DFT results

| formula | space group | system | expt. | theory | remark | result |
|---|---|---|---|---|---|---|
| Na9Cd2Ag16 | Cmmm | close pair | - | PBEsol | - | minimum distance between the two cadmium atoms 2.880 angstrom |
| InN (indium nitride) | - | film with its surfaces parallel to the (11-20) planes, about 7 Å thick | - | r2SCAN | - | calculated direct band gap 0.849 eV |
| Ti3CN2 | P-3m1 | - | - | LDA | - | near-Fermi-level density of states (DOS, window half-width ≈ 0.2 eV) 0.367 states/eV per atom |
| 3R-tungsten disulfide | R3m | 2D sheet, 3 layers | - | rev-vdW-DF2 | - | energy of cleavage 0.4 J m⁻² |
| (11-20) ZrVWC2 surface | R3m | 6.2 Å film | - | r2SCAN | - | WF 3.5 eV |
| CuPt-ordered InGaSb2 | - | Zn-on-Ga substitution, under -1.5% of biaxial strain in the (0001) plane ({111} on the underlying cubic axes), 1 in 7 | - | PBE+D3(BJ) | - | calculated HOMO-LUMO gap 0.000 eV |
| TiMo | Cmmm | neutral Ti-on-Mo antisite, 32-atom cell | - | r2SCAN | - | mean radial displacement of the defect's first coordination shell (positive outward) 0.009 angstrom; max. displacement of host atoms 0.108 angstrom |
| Mg3CdF8 | Pmmm | - | - | PBEsol | - | lattice constant a 3.150 angstrom; lattice parameter b 6.785 angstrom; c lattice constant 6.810 angstrom |
| zinc-blende SnGe | - | - | - | r2SCAN | doubtful | near-Fermi-level density of states (DOS, window half-width ≈ 0.2 eV) 0.012 states/eV per atom |
| ZrTe2 | P-3m1 | sheet, 2 layers | - | LDA | - | WF 5.1 eV |
| YSc2GaAlN5 | Cm | - | - | PET-MAD-S 1.6 (machine-learned potential) | - | speed of sound (shear waves, polycrystal) 4.488 km/s; ΘD (elastic) 664.7 K |
| LaAgOS (lanthanum silver oxysulfide) | P4/nmm | (100) surface, 4.1 Å film | - | r2SCAN | - | specific surface energy 0.8 J m⁻² |
| MnS (manganese sulfide) | I-4m2 | Bi-on-Mn substitution, 1 in 16 | - | r2SCAN | - | M_tot per cell 4 μ_B; maximum site-projected spin moment 4.129 μ_B |
| (110) HP3-silicon disulfide surface | - | 9.5 Å film | - | PBE | - | specific surface energy 0.6 J m⁻² |
| tetragonal SrTiO3 | I4/mcm | neutral Sr vacancy, 40-atom cell, from the pure elements | - | r2SCAN | - | ΔEf 9.6 eV |
| diamond cubic silicon | - | - | volume = 20.02 Å³/atom (300 K, diffraction) | PBE | - | V/N 20 A^3/atom |